Calculations on Au substituting for Pd (6-fold site) in LuPdAl [P31m] (1 in 9) with SevenNet-0 (machine-learned potential) (remark: doubtful: it relaxed to a cell whose proportions differ from the given one's by over 8%) yield a substitution energy of 0.46 eV.

Calculations on KNdW2O8 [C2/m] with HSE06 (remark: doubtful) yield a theoretical widest gap near the Fermi level of 5.145 eV and a theoretical gap between filled and empty levels of 5.145 eV.

With HSE06, we obtain for Ba4Mn3NiAs4N2 [P1] (remark: doubtful) a theoretical band gap of 0.00 eV.

Calculations on a (0001) slab of Ru2Co5 [R-3m] (film thickness 14.2 Å) with r²SCAN yield a magnetic moment of 1.50 μB/atom.

Calculations on Sb substituting for Bi in Bi4Si3O12 [I-43d] (1 in 8) with PBEsol yield a substitution energy of 0.05 eV.

Calculations on In_Ge in IrCoGe2 [Fm-3m] (1 of 16 replaced) with BEEF-vdW (remark: doubtful: the average over energy may be far from the value at the Fermi level itself, and can even change the other way) yield a density of states within about 0.4 eV of the Fermi level of 0.573 states/eV per atom and a spin polarisation near the Fermi level of -20.91 %.

With PBEsol, we obtain for Al substituting for Ge (site 2 of 3) in Sr2Pd3InGe4 [C222] (1 in 12) a substitution energy of -0.26 eV.

Calculations on P_S (site 3 of 3) in a sheet of Pt2S3Se (1 of 18 replaced) with r2SCAN+D3(BJ) yield a substitution energy of 1.31 eV.

With HSE06, we obtain for La4PdPt7Ag2Ga6 [I-42m] (remark: doubtful: it includes the strain energy of another functional's geometry) a formation energy of -0.98 eV/atom.

With r²SCAN, we obtain for V6Ge2P [P31m] a lattice constant a of 6.660 Å and a lattice constant c of 3.128 Å.

Calculations on neutral Y_Sn (site 2 of 2) in Y8InSn5 [I-4] (28-site supercell) with HSE06 yield a density of states within about 0.4 eV of the Fermi level of 0.495 states/eV per atom.

With HSE06+D3, we obtain for HfZrTiPtS8 [P2/m] a density of 5.055 g/cm³, a mean distance to the nearest neighbour of 2.460 Å, a lattice constant a of 6.119 Å, a lattice constant b of 3.551 Å, a lattice constant c of 11.63 Å and a β of the conventional cell of 90.23 °.

In the lab, Cu2ZnI4 (I-42m) shows a band gap of 3.1 eV (film, optical absorption). With PBEsol, we obtain for Cu2ZnI4 [I-42m] a theoretical band gap of 1.66 eV.

With r²SCAN, we obtain for NbCoAs [Pnma] a volume of 13.8 Å³/atom.

With MACE-MPA-0 (machine-learned potential), we obtain for a (010) slab of Hf2ZrRhAu2Al3 [Amm2] (film thickness 11.6 Å) a surface energy of 1.70 J/m2.

With rev-vdW-DF2, we obtain for GeSSe [P2_1/c] an electron effective mass of 0.61 m_e.